DFT-PBE gives the (010) surface plane of AlTaO4 (Pbcn) (film 5.6 angstroms in thickness) a calculated smallest direct gap of 4.533 eV.
In experiments on bulk ZnO (wurtzite, P63mc), the band gap is 3.4 eV (300 K). HSE06@PBE predicts that the (100) surface plane of BCT-ZnO (film 11.0 angstroms in thickness) has a calculated smallest direct gap of 2.724 eV.
HSE06+D3(BJ) predicts that the (11-20) surface plane of ordered Ga0.5Al0.5P0.5Sb0.5 (P3m1) (film 6.1 angstroms in thickness) has a calculated smallest direct gap of 1.427 eV.
In the lab, Pb2SnSe3 (alloy, Fm-3m) shows a band gap of 0.1 eV (film, doped, 2 K, infrared Landau-level magneto-spectroscopy). hybrid DFT (HSE06) gives the (11-20) surface plane of Pb2SnSe3 (P-3m1) (film 8.5 angstroms in thickness) a calculated smallest direct gap of 1.388 eV.
PBE+D3(BJ) gives a sheet of BiSbSeTe2 (P2/m) (1 layer) a calculated smallest direct gap of 1.032 eV.
PBE0@PBE predicts that the (100) surface of Cs2Se3 (Cmc21) (8.1 Å film) has a calculated smallest direct gap of 2.711 eV.
DFT-PBE predicts that ordered Si0.5Ge0.5O2 (P21) has a calculated smallest direct gap of 4.712 eV.
When BP (F-43m) is measured, the smallest direct gap is 4.25 eV (film, photo- and electroreflectance). r2SCAN+D3(BJ)-ATM predicts that the (11-20) surface plane of BP (R-3m) (film 6.4 angstroms in thickness) has a calculated smallest direct gap of 0.786 eV.